Calculations on SrSi₄O₉ [P321] with r²SCAN yield a bulk modulus K of 120 GPa.
With an optimally tuned hybrid (PBE-based), we obtain for Ba₅(AsO₄)₃F apatite a tuned short-range exact-exchange mixing parameter of 30.0 % and a second central moment of the Wannier function used in the tuning procedure of 2.10 Å².
With r²SCAN, we obtain for the MgZn2-type HfAl₂ (213̄0) surface a work function Φ of 4.06 eV.
Calculations on In3AsSe3 [Pmm2] with HSE06 yield a calculated smallest valence-to-conduction band separation at the same k-point of 1.02 eV and a calculated E_g (with SOC) of 1.00 eV.
Calculations on YTiSb [P4/nmm] with r2SCAN+rVV10 yield an atomic volume of 23.2 Å³/atom.
With r²SCAN, we obtain for the Na₆BiTaO₈ (101̄) surface [P2] an E_surf of 0.65 J/m^2.
With r2SCAN+rVV10, we obtain for RuVO₂F₆ [C2] a magnetic moment per atom of 0.00 Bohr magnetons per atom.
Calculations on a neutral oxygen vacancy (V(O)) in Ba₂CuNbO₆ [Fm3̄m] (under oxygen-rich conditions) with r²SCAN yield a formation enthalpy of 1.44 eV.
With r2SCAN+U, we obtain for La₁₆Ni₇VO₂₄F₁₆ [P1̄] a heat of formation of -3.39 eV atom⁻¹.
With r2SCAN+rVV10, we obtain for the Li₂BaGeTe₄ (100) surface [I4̄2m] an E_surf of 0.44 J/m^2.
Calculations on Lu₁₅RuW₈O₄₈ [P2] with r²SCAN yield a heat of formation of -3.15 eV atom⁻¹.
With HSE06 with spin-orbit coupling, we obtain for Ti₆Ga₂O [Fm3̄m] a minimum direct gap minus fundamental gap from HSE06 with spin-orbit coupling of 0.06 eV and a HSE06 band gap reduction due to spin-orbit coupling of 0.00 eV.
In experiments on BN (hexagonal (layered), P63/mmc), the smallest direct gap is 6.42 eV (film, 300 K, photocurrent excitation spectroscopy). With r2SCAN+rVV10, we obtain for r-BN a calculated smallest valence-to-conduction band separation at the same k-point of 5.32 eV.
With r2SCAN+U, we obtain for Ba₄Ni₃V(P₂O₇)₄ [P1] a bulk modulus K of 60 GPa.
With r²SCAN, we obtain for Ti8C7 [P4332] an atomic volume of 10.9 Å³/atom.
With r2SCAN+rVV10, we obtain for ScInTe₂ [R3̄m] a bulk modulus K of 37 GPa.